First-principles data

compound & symmetry & case & observed & method & result \\
\hline
rutile-type ruthenium oxide & - & biaxially strained by +2% in the (001) plane & - & GGA-PBEsol & ρ$_{0λ}$ along c 11.10 10⁻¹⁶ Ω m²; strain energy 10.48 meV atom⁻¹; average in-plane stress (tensile positive) 7.611 GPa \\
Ga2AlP2As & I-4m2 & - & - & GGA-PBEsol & low-frequency dielectric constant 12.8 \\
zircon-type LuPO4 & I41/amd & - & optical gap 8.6 eV (host exciton creation energy) & HSE & computed E$_{g}$ 7.99 eV \\
NaAlSi & P4/nmm & -1% biaxial strain in the (001) plane & unstrained NaAlSi (P4/nmm): band gap 0 eV (a metal, no gap) & PBE+D3(BJ) & computed E$_{g}$ 0.00 eV \\
SnMg$_{8}$Si$_{3}$ & Pm$\bar{3}$m, no. 221 & - & - & GGA-PBEsol & Hill shear modulus 38.93 GPa; E$_{Hill}$ 93.83 GPa; maximum zone-centre vibrational frequency of the computational cell 328.1 cm⁻¹; ΔH$_{mix}$ relative to Mg$_{2}$Si (Fm$\bar{3}$m) and Mg$_{2}$Sn (Fm$\bar{3}$m) 13.93 meV atom⁻¹; ν$_{H}$ 0.205; polycrystalline longitudinal elastic wave velocity v$_{l}$ 6.500 km/s \\
face-centered cubic palladium & - & under 10 GPa pressure & Pd (Fm-3m) at ambient pressure: volume 14.75 Å³/atom (diffraction) & DFT-LDA & average volume per atom 13.6 A^3/atom \\
CuAu-ordered GaInP$_{2}$ & - & - & - & PET-OMAD-S (machine-learned potential) & transverse wave speed c$_{T}$ in a polycrystalline solid 2.767 km/s; elastic Debye temperature θ$_{D}$ 324.7 K \\
rock-salt ScAs & Fm-3m & - & - & DFT-LDA & ν$_{H}$ 0.247; polycrystalline longitudinal elastic wave velocity v$_{l}$ 5.914 km/s; transverse wave speed c$_{T}$ in a polycrystalline solid 3.428 km/s; elastic Debye temperature θ$_{D}$ 422.9 K \\
TlGaSe2 & I4/mcm & - & - & PET-OMAD-S (machine-learned potential) & wavenumber of the lowest-lying optical phonon at the Brillouin zone centre (negative if imaginary) 16.76 cm⁻¹ \\
Al$_{2}$InScN$_{4}$ & P4mm, no. 99 & with the lattice vectors of ScGaAl$_{2}$N$_{4}$ & - & GGA-PBE & m$_{h}$* (harmonic average over directions) 0.520 m0 \\
Al & Fm-3m & -0.5% biaxial strain in the (110) plane & unstrained Al (Fm-3m): product of resistivity and mean free path 7.6 10⁻¹⁶ Ω m² (single crystal, by Fuchs' model, residual resistivity against thickness); unstrained Al (fcc, Fm-3m): plasma energy 14.75 eV (optical) & GGA-PBEsol & DOS within ~0.2 eV of E$_{F}$ 0.406 states/eV per atom; Fermi-surface average of v$_{F}$ 14.26 10⁵ m/s; Drude plasma energy ħω_p averaged over directions 12.42 eV; orientationally averaged ρλ figure of merit 5.035 10⁻¹⁶ Ω m² \\
B2 YZn & Pm-3m & +1.5% uniaxial strain along [001] & - & MACE-MPA-0 (machine-learned potential) & wavenumber of the lowest-lying optical phonon at the Brillouin zone centre (negative if imaginary) 127.8 cm⁻¹ \\